DFT-HSE06 predicts that MgCa2S3 in P-3m1 has a computed smallest direct gap of 4.43 eV, a mass per unit volume of 2.62 g/cc and an energy relative to competing phases of 27 meV per atom.

DFT-HSE06 gives bixbyite gadolinium oxide a computed smallest direct gap of 5.18 eV and a computed band-gap energy (incl. SOC) of 5.12 eV. Experiment gives it a band gap of 5.3 eV (approximate). Experiment gives Gd2O3 (C2/m) an optical gap of 5.1 eV (roughly, at an unstated temperature, by electron energy-loss spectroscopy, on a thinned polycrystal).

DFT-HSE06 predicts that Al5O3(PO4)3 in C2 has a computed smallest direct gap of 6.93 eV.

PBE0 gives cesium perrhenate in P21/c a computed smallest direct gap of 7.11 eV, a mass per unit volume of 4.46 g/cc and an energy relative to competing phases of 5 meV per atom. When CsReO4 (orthorhombic H0_4, Pnma) is measured, the density is 4.99 g/cm³.

HSE06+D3 gives potassium zirconate in Cmc21 a computed smallest direct gap of 5.52 eV and a mass per unit volume of 3.52 g/cc. Experiment gives K2ZrO3 (Pnma) a density of 3.3 g/cm³ (single crystal, X-ray density, X-ray diffraction).

DFT-r2SCAN gives Si6BAs in R3m a computed smallest direct gap of 0.26 eV.

r²SCAN+rVV10 predicts that HgS in I41/acd has a computed smallest direct gap of 1.38 eV. As measured, HgS (P3121) has a band gap of 2.0 eV (red form).

DFT-HSE06 gives Zn3CuLuCaAs4 in P3m1 a computed smallest direct gap of 0.91 eV.

r²SCAN+rVV10 gives LiBSe2 in P-4m2 a computed smallest direct gap of 1.48 eV.

DFT-HSE06 gives Li5B3C11F2 in P3 a computed smallest direct gap of 0.91 eV, a mass per unit volume of 1.54 g/cc and an energy relative to competing phases of 142 meV per atom.

HSE06+D3 gives tungsten sulfoselenide in P63mc a computed smallest direct gap of 2.29 eV, a computed band-gap energy (incl. SOC) of 1.11 eV, a mass per unit volume of 9.18 g/cc and an energy relative to competing phases of 6 meV per atom. As measured, WSeS (P3m1) has an optical gap of 1.89 eV (film, 1 layer, 4 K, reflectance contrast and photoluminescence). As measured, WSeS (alloy, P63/mmc) has an optical gap of 1.77 eV (1 layer, micro-photoluminescence peak).

DFT-HSE06 gives P2Cl14As4 in P-1 a computed smallest direct gap of 3.10 eV.

DFT-HSE06 gives Sr3TeO6 in I41/a a computed smallest direct gap of 5.16 eV, a mass per unit volume of 5.59 g/cc and an energy relative to competing phases of 5 meV per atom.

DFT-HSE06 gives Sn3TeSe2 in Pnma a computed smallest direct gap of 0.86 eV.

DFT-HSE06 gives BaAg2GeS4 in I222 a computed smallest direct gap of 1.79 eV.

DFT-HSE06 predicts that HgCd3Sb3As2P3 in P21 has a computed smallest direct gap of 1.35 eV, a mass per unit volume of 5.46 g/cc and an energy relative to competing phases of 49 meV per atom.

DFT-HSE06 gives PbSb2Te4 in R-3m a computed smallest direct gap of 0.61 eV.

DFT-r2SCAN predicts that aluminum antimonide in Pm-3n has a computed smallest direct gap of 1.08 eV. In the lab, AlSb (F-43m) shows a smallest direct gap of 2.39 eV (extrapolated to 0 K).

DFT-HSE06 gives Sn2TiAl2Ca3O12 in I41/acd a computed smallest direct gap of 5.50 eV.

DFT-HSE06 gives Sc2Se2S in R-3m a computed smallest direct gap of 2.69 eV.

DFT-HSE06 gives HfMgCu2O4 in P2/m a computed smallest direct gap of 3.40 eV and a computed band-gap energy (incl. SOC) of 3.39 eV.

DFT-HSE06 gives PdBaF4 in P4/mbm a computed smallest direct gap of 3.73 eV and a computed band-gap energy (incl. SOC) of 3.68 eV.

r²SCAN+U predicts that chromium phosphate in Cmmm has a computed smallest direct gap of 2.77 eV.

PBE0 gives Nb2Mg3O8 in P2/c a computed smallest direct gap of 5.88 eV, a computed band-gap energy (incl. SOC) of 5.74 eV, a mass per unit volume of 4.34 g/cc and an energy relative to competing phases of 76 meV per atom.

DFT-HSE06 gives Al2BeSiN4 in I-42m a computed smallest direct gap of 4.69 eV, a mass per unit volume of 3.26 g/cc and an energy relative to competing phases of 53 meV per atom.

r²SCAN+rVV10 gives InSiPSe in P63mc a computed smallest direct gap of 1.18 eV.

DFT-HSE06 predicts that Fe2Ga3N5 in Cmc21 has a computed smallest direct gap of 2.83 eV and a computed band-gap energy (incl. SOC) of 2.73 eV.

DFT-r2SCAN predicts that PaYO4 in I41/amd has a computed smallest direct gap of 3.39 eV.

DFT-HSE06 predicts that Ba4In2Te2Se5 in P4/mbm has a computed smallest direct gap of 2.71 eV.

DFT-HSE06 gives ScKS2 in R-3m a computed smallest direct gap of 3.72 eV.

DFT-HSE06 predicts that Ta2Hf2O9 in Amm2 has a computed smallest direct gap of 4.98 eV and a computed band-gap energy (incl. SOC) of 4.25 eV.

DFT-HSE06 gives chalcopyrite BeSnAs2 in I-42d a computed smallest direct gap of 1.54 eV.